formula  space group  functional  average volume per atom [Å3/atom]  experiment
NbSb₃O₈  P1̄, triclinic  DFT-r2SCAN  13.4  -
RbSn₂As₂  R3̄m, rhombohedral  r²SCAN+rVV10  29.1  -
TlLaO₂  R3̄m, rhombohedral  DFT-r2SCAN  19.3  -
Sn₃₂GeS₇F₄₈  R3, rhombohedral  optB86b-vdW  19.0  -
Cr₄AlB₅  Cmcm, orthorhombic  DFT-r2SCAN  8.7  -
CsPr₅Ru₉Ir₃Si₁₀Bi₂  Pmm2, orthorhombic  DFT-r2SCAN  19.4  -
Y₂Zn  Pnma, orthorhombic  DFT-r2SCAN  25.9  -
RbKHfO₂(O₂)  Pca2₁, orthorhombic  DFT-r2SCAN  17.1  -
CuGeO3  Pmma  DFT-HSE06  13.2  volume = 11.98 Å³/atom (diffraction)
CsRb3Sn4I12  Im-3  r²SCAN+rVV10  45.2  -
tin diselenide  Fd3̄m, cubic  r²SCAN+rVV10  26.7  SnSe2 (P-3m1): volume = 25.64 Å³/atom (diffraction)
Fe₂GaV₃O₁₂  Cmcm, orthorhombic  r²SCAN+U  11.8  -
CdMnHf2O7  Cmcm  DFT-r2SCAN  11.1  -
RbMg₂AsI₂  P4̄m2, tetragonal  r²SCAN+rVV10  34.5  -
potassium trithiostannate  Pnma, orthorhombic  DFT-r2SCAN  28.9  -
LuGaZrSn4O13  C2/m  DFT-HSE06  12.8  -
KSnP  R3m, rhombohedral  HSE06+D3  27.9  -
TaPd₁₂Tl₃  P4/mmm, tetragonal  DFT-r2SCAN  16.2  -
ZrZn3Al4  P4/mmm  DFT-r2SCAN  16.0  -
CoPt₂  P3̄m1, trigonal  DFT-r2SCAN  14.2  -
Mg3Al2N4  P63/mmc  DFT-HSE06  11.4  -
LaBiO₃  C2/m, monoclinic  r²SCAN+U  18.0  -
CuAs  P6₃/mmc, hexagonal  DFT-r2SCAN  15.8  -
Ti₃HCl₅  Cm, monoclinic  rev-vdW-DF2  18.1  -